Computed values

## TlO3Cl (R3m, No. 160)
r2SCAN meta-GGA results
remark: without LO-TO splitting
top optical phonon: 929 cm⁻¹

## Sc3Co (P63/mmc), on the lattice of Sc3Sn
PET-OMat-S (machine-learned potential) results
remark: without LO-TO splitting
top optical phonon: 245 cm⁻¹

## Li4SrSb2 (R-3m, No. 166), +3% shear strain between [1-100] and [0001]
r2SCAN meta-GGA results
remark: without LO-TO splitting
top optical phonon: 391 cm⁻¹

## ditantalum silicide (P-3m1, No. 164)
DFT-LDA results
remark: without LO-TO splitting
top optical phonon: 428 cm⁻¹

## YZnAsS (R-3m, No. 166), on the lattice of YZnPS
PET-OMAD-S+D3(BJ) (machine-learned potential) results
remark: without LO-TO splitting
top optical phonon: 305 cm⁻¹

## BaYPd2Al4 (Amm2)
PET-OMAD-S (machine-learned potential) results
remark: without LO-TO splitting
top optical phonon: 334 cm⁻¹

## ordered LaTe0.5S0.5 (R3m, No. 160)
PET-MAD-S 1.6 (machine-learned potential) results
remark: without LO-TO splitting
top optical phonon: 240 cm⁻¹

## MgTeSe4 (P2/c, No. 13)
r2SCAN meta-GGA results
remark: without LO-TO splitting
top optical phonon: 267 cm⁻¹

## Ba2La4SO7 (R3m, No. 160), +4.5% biaxial strain in the (0001) plane, other dimensions held
PET-OMAD-S+D3(BJ) (machine-learned potential) results
remark: without LO-TO splitting
top optical phonon: 462 cm⁻¹

## Nb2Fe3Sn2 (R3m), on the lattice of Nb2Ru3Sn2
DFT (PBEsol) results
remark: without LO-TO splitting
top optical phonon: 241 cm⁻¹

## Ca2RuIrGaSi (Pmm2, No. 25)
r2SCAN meta-GGA results
remark: without LO-TO splitting
top optical phonon: 358 cm⁻¹

## Ca2AlTaO6 (Fm-3m), on the lattice of Sr2AlTaO6
DFT (PBEsol) results
remark: without LO-TO splitting
top optical phonon: 865 cm⁻¹

## Zr2TiSSe5 (Cm, No. 8), at 2 GPa
rVV10 results
remark: without LO-TO splitting
top optical phonon: 306 cm⁻¹

## Ag2CO3 (P21/m), +1.5% shear strain between [001] and [010]
HISS results
remark: without LO-TO splitting
top optical phonon: 1617 cm⁻¹

## NbFeAs (F-43m, No. 216)
DFT (PBEsol) results
remark: without LO-TO splitting
top optical phonon: 290 cm⁻¹

## NbPt2 (Immm), +3% uniaxial strain along [010]
DFT (PBEsol) results
remark: without LO-TO splitting
top optical phonon: 189 cm⁻¹

## RbBa2AgBr6 (R3, No. 146)
DFT (PBEsol) results
remark: without LO-TO splitting
top optical phonon: 136 cm⁻¹

## Ga2AlBP4 (R3m, No. 160), -1.5% biaxial strain in the (11-20) plane
r2SCAN meta-GGA results
remark: without LO-TO splitting
top optical phonon: 745 cm⁻¹

## Pt3Au2 (P-3m1, No. 164), +1% biaxial strain in the (11-20) plane
r2SCAN meta-GGA results
remark: without LO-TO splitting
top optical phonon: 148 cm⁻¹

## Cu3Au-type Ni3In, +2.4% uniaxial strain along [001], other dimensions held
DFT (PBEsol) results
remark: without LO-TO splitting
top optical phonon: 246 cm⁻¹

## indium sulfide (R-3c, No. 167), +0.5% biaxial strain in the (10-10) plane
r2SCAN meta-GGA results
remark: without LO-TO splitting
top optical phonon: 338 cm⁻¹
measured: unstrained In2S3 (tetragonal defect spinel, I41/amd): highest zone-centre phonon 367 cm⁻¹ (Raman scattering)

## ordered Mg0.5Cd0.5Cu (Fm-3m, No. 225)
DFT (PBEsol) results
remark: without LO-TO splitting
top optical phonon: 255 cm⁻¹

## BrF5 (Cmc21), at 4.5 GPa
r2SCAN+D3(BJ) results
remark: without LO-TO splitting
top optical phonon: 698 cm⁻¹

## SrPtGe3 (I4mm, No. 107)
r2SCAN meta-GGA results
remark: without LO-TO splitting
top optical phonon: 229 cm⁻¹